How well do first-principles methods describe cubic Laves phase ZrIr2?

Lattice constant a
- calculated, GGA-PBE: 7.424 Å
- calculated, GGA-PBEsol: 7.35 Å
- calculated, r²SCAN: 7.394 Å
- measured: 7.359 Å (C15)
- measured: 7.36 Å (C15)

Band gap
- calculated, GGA-PBEsol: 0.00 eV
- calculated, WC: 0.00 eV
- calculated, optB88-vdW: 0.00 eV
- calculated, HSE: 0.00 eV
- calculated, GGA-PBE: 0.00 eV
- calculated, r2SCAN+rVV10: 0.00 eV
- calculated, r²SCAN: 0.00 eV
- calculated, DFT-LDA: 0.00 eV
- calculated, mBEEF: 0.00 eV
- calculated, SCAN: 0.00 eV
- measured: 0 eV (Laves, a metal, no gap)

Volume
- calculated, MACE-MPA-0 (machine-learned potential): 17.05 Å³/atom
- calculated, GGA-PBE: 17.04 Å³/atom
- calculated, PET-OMAD-S (machine-learned potential): 16.51 Å³/atom
- calculated, PET-OMat-S (machine-learned potential): 17.05 Å³/atom
- calculated, r²SCAN: 16.78 Å³/atom
- calculated, GGA-PBEsol: 16.55 Å³/atom
- calculated, WC: 16.58 Å³/atom
- calculated, mBEEF: 16.23 Å³/atom
- measured: 16.61 Å³/atom (diffraction)